Computed values

| crystal | space group | system | method | remark | result | experiment |
|---|---|---|---|---|---|---|
| Sn3SSe3Te2 | P3m1 | - | r2SCAN+D3(BJ) | without LO-TO splitting | top zone-centre optical mode 296 cm^-1 | - |
| Rh$_2$CuGa | Fm$\bar{3}$m | - | mBEEF | - | electronic DOS in a window of about ±0.2 eV centered on the Fermi energy 0.816 states/eV per atom; average Fermi velocity 4.214 10⁵ m/s | - |
| TaNiCu$_4$ | F$\bar{4}$3m | - | hybrid DFT (HSE06) | - | Voigt-Reuss-Hill Poisson ratio ν$_{VRH}$ 0.321; longitudinal sound speed in the polycrystalline material 5.021 km s⁻¹; S-wave velocity of the polycrystalline material 2.580 km s⁻¹; elastic Debye temperature θ$_D$ 370.7 K | - |
| CuGaSe$_2$ | P$\bar{4}$m2 | - | PET-OMAD-S+D3(BJ) (machine-learned potential) | without LO-TO splitting | top zone-centre optical mode 264 cm^-1 | CuGaSe2 (I-42d): highest zone-centre phonon 257 cm⁻¹ (polarised infrared reflectivity) |
| BaBi2O4 | C2/m | at 4.5 GPa | MACE-MPA-0+D3(BJ) (machine-learned potential) | - | lowest ω$_{opt}$(Γ) (< 0 if imaginary) 44.03 cm^-1 | - |
| TlIn$_3$H$_4$Se$_4$ | P1 | - | MACE-MPA-0+D3(BJ) (machine-learned potential) | - | bulk modulus B 11 GPa | - |
| MgCd$_4$Te$_2$S$_3$ | Cm | - | DFT (r2SCAN) | - | effective mass of electrons 0.15 m₀ | - |
| FrPdS2 | Cmcm | - | DFT (PBEsol) | - | lowest ω$_{opt}$(Γ) (< 0 if imaginary) 20.90 cm^-1 | - |
| RbHgAlF6 | P312 | - | DFT (PBEsol) | - | mean atomic volume 17.6 A^3/atom | - |
| Nb2WMo | Fm-3m | - | rSCAN | - | mean atomic volume 16.7 A^3/atom | - |
| Si$_5$GeP$_6$ | Cm | - | GW (G₀W₀@PBEsol) | - | theoretical band gap E$_g$ 0.98 eV | - |
| BaSrCd$_2$Zn$_2$ | P$\bar{3}$m1 | - | DFT (r2SCAN) | - | mass density 5.492 g/cm3; mean NN distance 3.039 angstrom; length of lattice vector a 4.833 angstrom; cell length c 8.677 angstrom; average Cd-site bond length (3 nearest neighbors) 2.790 angstrom | - |
| V$_3$CrW$_2$ | Amm2 | - | SevenNet-0 (machine-learned potential) | - | mean atomic volume 14.0 A^3/atom | - |
| BiInS$_2$ | R3m | - | B3PW91 | doubtful: the step to a band edge, which was taken from another method's bands, may not hold here | theoretical smallest valence-to-conduction band gap at the same k-point 0.807 eV | - |
| CaLa$_2$Zn | P4/mmm | (100) in-plane biaxial strain of -1.6% | r2SCAN+SOC | - | mean atomic volume 33.3 A^3/atom | - |
| Ta$_2$Mo$_3$C$_2$N$_3$ | P$\bar{6}$m2 | - | vdW-DF-cx | - | mean atomic volume 10.5 A^3/atom | - |
| Ga$_3$NP$_2$ | Imm2 | - | PET-OMAD-S (machine-learned potential) | - | shear modulus (VRH average) 57.64 GPa; E$_{VRH}$ 145.3 GPa; Voigt-Reuss-Hill Poisson ratio ν$_{VRH}$ 0.260; calculated Vickers hardness (empirical relation) 8.704 GPa; longitudinal sound speed in the polycrystalline material 6.143 km s⁻¹; S-wave velocity of the polycrystalline material 3.496 km s⁻¹ | - |
| Zn2Al2Se5 | P-3m1 | - | rVV10 | - | elastic constant C$_{13}$ 17.39 GPa; elastic constant C$_{33}$ 62.63 GPa; elastic constant C$_{44}$ 11.54 GPa; Voigt-Reuss-Hill Poisson ratio ν$_{VRH}$ 0.297 | - |
| InGa$_2$Al$_2$N$_5$ | Imm2 | - | DFT (PBEsol) | - | hole effective mass (harmonic mean over directions) 0.515 m₀; shear modulus (VRH average) 93.66 GPa; E$_{VRH}$ 239.6 GPa; Voigt-Reuss-Hill Poisson ratio ν$_{VRH}$ 0.279; calculated Vickers hardness (empirical relation) 14.14 GPa | - |
| GaAl$_2$N$_3$ | P$\bar{3}$m1 | under +1.2% shear between [0001] and [1$\bar{1}$00] | DFT (PBEsol) | without LO-TO splitting | top zone-centre optical mode 763 cm^-1 | - |
| β-Cr2N | P-31m | - | DFT (r2SCAN) | - | ΔE$_f$ -0.25 eV per atom | formation enthalpy -125.52 kJ/mol (298 K) |
| SiO$_2$ | I$\bar{4}$2d | - | DFT (r2SCAN) | - | lowest ω$_{opt}$(Γ) (< 0 if imaginary) 141.6 cm^-1; ⟨ε$_∞$⟩ 2.151; n$_∞$ (orientational average) 1.466; refractive index difference n$_e$ − n$_o$ 0.003 | SiO2 (phase not stated): electronic permittivity 2.3 (square of refractive index); SiO2 (quartz (amethyst), P3121): size of the birefringence 0.009 (single crystal); SiO2 (quartz, P3121): refractive index 1.55 (rounded) |
| MgPb$_3$SnTe$_5$ | R3m | - | PET-OMAD-S (machine-learned potential) | - | elastic constant C$_{44}$ 34.83 GPa; Voigt-Reuss-Hill Poisson ratio ν$_{VRH}$ 0.287; longitudinal sound speed in the polycrystalline material 3.026 km s⁻¹; S-wave velocity of the polycrystalline material 1.653 km s⁻¹; elastic Debye temperature θ$_D$ 174.0 K | - |
| BaPtGa | P6$_3$/mmc | - | SevenNet-l3i5 (machine-learned potential) | - | bulk modulus B 51 GPa | - |